According to GFN1-xTB (tight binding), wurtzite GaN in P63mc (+6.75% shear strain between [11-20] and [1-100]) has a total energy per atom referenced to zero strain of 10.16 meV atom⁻¹ and a shear stress τ of 3.698 GPa. According to LDA, Al3As2InN2 in P3m1 has an atomic volume of 17.0 Å³/atom. According to vdW-DF3-opt1, strontium aluminate in Pnma (under 5 GPa) has an atomic volume of 9.9 Å³/atom. When SrAl2O4 (P21) at ambient pressure is measured, the volume is 13.71 Å³/atom (diffraction). According to HSE06, IrTaO4 in I41md (remark: without LO-TO splitting) has a highest optical phonon frequency at Γ of 867 cm-1.